DFT results

LDA (VWN) predicts that Hf2Mo (space group I4/mmm) (on the lattice of Nb2Mo) has a DOS near EF (about ±0.2 eV) of 1.352 states/eV per atom and a mean carrier speed at the Fermi energy of 3.667 10⁵ m/s.

r2SCAN+D3(BJ)-ATM predicts that MgY2F8 (space group C2/m) (+1.5% uniaxial strain along [010]) has a strain-induced change in total energy of 1.733 meV per atom and a uniaxial stress σ (positive in tension) of 2.867 GPa.

hybrid DFT (HSE06) predicts that RbLiGeF6 (space group P312) has an E_f of -2.88 eV/atom.

hybrid DFT (HSE06) gives intermetallic Sc3Ir2Zn (space group #123) an elastic tensor component C44 of 96.63 GPa, an isotropic Poisson ratio (VRH) of 0.235, a longitudinal wave velocity of the polycrystalline aggregate of 5.077 km/s, a shear sound speed (polycrystalline) of 2.986 km/s and a Debye temperature from elastic constants of 381.6 K.

DFT (r2SCAN) predicts that cubic double perovskite Ba2LuBiO6 has a lattice constant a of 8.532 angstrom, a mass density of 8.069 g cm⁻³, a mean distance to the closest neighbouring atom of 2.286 angstrom and an average bond length from Ba to its 12 closest atoms of 3.017 angstrom.

PET-OMAD-S (machine-learned potential) predicts that ordered Mg0.5Cd0.5S0.5Te0.5 (space group #160) has a bulk modulus K of 45 GPa.

hybrid DFT (HSE06) gives CuAl2AsTe2 (space group #119) a min. optical phonon freq. at Γ (imag. as negative) of 57.24 cm^-1.

HISS predicts that CoGe2 (cobalt germanide) (space group #64) (under +5.4% shear between [001] and [100]) has a calculated band gap of 0.00 eV. Experimentally, unstrained CoGe2 (phase not stated) has a band gap of 0 eV (metallic, no gap).

TPSS predicts that Ta2CN (space group #156) has a DOS near EF (about ±0.2 eV) of 0.574 states/eV per atom and a mean carrier speed at the Fermi energy of 3.465 10⁵ m/s.

hybrid DFT (HSE06) gives intermetallic ZrAgAl (space group #187) (-0.75% [0001] uniaxial strain) an atomic volume of 18.6 Å3/atom.

hybrid DFT (HSE06) gives Tl6AsPO8 (space group #143) a calculated band gap of 3.38 eV.

hybrid DFT (HSE06) gives intermetallic NiPt2Pd (space group #123) an atomic volume of 14.3 Å3/atom.

DFT (PBEsol) gives Ag2ZnIn2Se4S (space group #8) a ⟨d⟩ from the Ag site to its 4 NNs of 2.576 angstrom.

DFT (PBEsol) gives intermetallic KMg4Bi3 (space group #123) a calculated Eg^dir of 0.365 eV.

hybrid DFT (HSE06) predicts that Be2SnPbPAs3 (space group P1) has a ΔH_mix relative to Be2Sn2PAs3 (C2) and Be2Pb2PAs3 (C2) of 1.251 meV per atom.

DFT (r2SCAN) predicts that ordered Sr5Mg0.5Cd0.5 (space group #139) has a bulk modulus K of 14 GPa.

DFT (PBEsol) predicts that Zr4MgSn (space group I422) has an elastic tensor component C33 of 160.4 GPa, an elastic tensor component C44 of 63.22 GPa, a direction-averaged Drude plasma frequency of 2.555 eV, an ab-plane unscreened plasma frequency of 2.259 eV, a bare c-axis plasma frequency ωp,c of 3.062 eV and a mean ρ0 × λ over crystal directions of 19.70 10⁻¹⁶ Ω m².

PET-OMAD-S (machine-learned potential) gives V2AlC (vanadium aluminum carbide) (space group #166) an elastic tensor component C44 of 52.68 GPa, an isotropic Poisson ratio (VRH) of 0.301, a longitudinal wave velocity of the polycrystalline aggregate of 7.249 km/s, a shear sound speed (polycrystalline) of 3.867 km/s and a Debye temperature from elastic constants of 565.0 K. Experimentally, V2AlC (211 MAX phase, P63/mmc) has a Poisson's ratio of 0.2 and a Debye temperature of 681 K (calorimetric). Experimentally, V2AlC (P63/mmc) has a longitudinal speed of sound of 7.989 km/s (polycrystal, ultrasonic speeds of sound) and a transverse speed of sound of 4.913 km/s (polycrystal, ultrasonic speeds of sound).

DFT (PBEsol) gives BaMnGa2Ge (barium manganese gallium germanide) (space group #123) ((100) in-plane biaxial strain of -1.2%) a DOS near EF (about ±0.2 eV) of 0.388 states/eV per atom, a strain-induced change in total energy of 4.322 meV per atom and an average of the two in-plane principal stresses (tension taken as positive) of -2.956 GPa.

DFT (LDA) gives intermetallic ZrTaTi2 (space group #225) an E_f of 0.09 eV/atom.

PET-OMat-S (machine-learned potential) predicts that CoSi2 (cobalt silicide) (space group #140) has an atomic volume of 12.2 Å3/atom. In experiments on CoSi2 (Fm-3m), the volume is 12.87 Å³/atom (diffraction).

hybrid DFT (HSE06) gives tetragonal zircon BiVO4 (space group I41/amd) (-1.6% biaxial strain in the (001) plane) a calculated band gap of 3.56 eV.

DFT (PBEsol) gives BeZn3Te4 (beryllium zinc telluride) (space group #215) ((001) in-plane biaxial strain of -1.5%) an average high-frequency dielectric constant of 8.594, an isotropically averaged refractive index n(λ → ∞) of 2.932 and a birefringence (ne − no) of 0.033.

SevenNet-0 (machine-learned potential) predicts that Tl3GaP4 (thallium gallium phosphide) (space group #6) has a min. optical phonon freq. at Γ (imag. as negative) of 48.91 cm^-1.

DFT (LDA) gives ordered NaScSe0.5Te1.5 (space group #5) an E_f of -1.04 eV/atom.

DFT (PBEsol) predicts that monoclinic AlNbO4 (-1.5% [010] uniaxial strain) has an atomic volume of 11.7 Å3/atom.

DFT (r2SCAN) predicts that Ba2LaTaSe6 (barium lanthanum tantalum selenide) (space group #148) has an E_f of -1.79 eV/atom.

DFT (PBEsol) gives ordered SnCd2Se0.5Te2.5 (space group #156) (same cell size and shape as Sn2Ge4SeTe5) a min. optical phonon freq. at Γ (imag. as negative) of 28.62 cm^-1.

rVV10 gives TiPt2Se4Te2 (space group #164) (-1% [11-20] uniaxial strain) an atomic volume of 23.9 Å3/atom.

DFT (PBEsol) predicts that Li2TiF6 (space group P-31m) (+1.12% shear strain between [0001] and [1-100]) has a static εr of 11.5.

DFT (PBEsol) gives intermetallic Ca3Mg3Zn2 (space group #189) an E_f of -0.12 eV/atom.

BEEF-vdW predicts that Mo2TiTe6 (molybdenum titanium telluride) (space group #12) has an E_f of -0.32 eV/atom.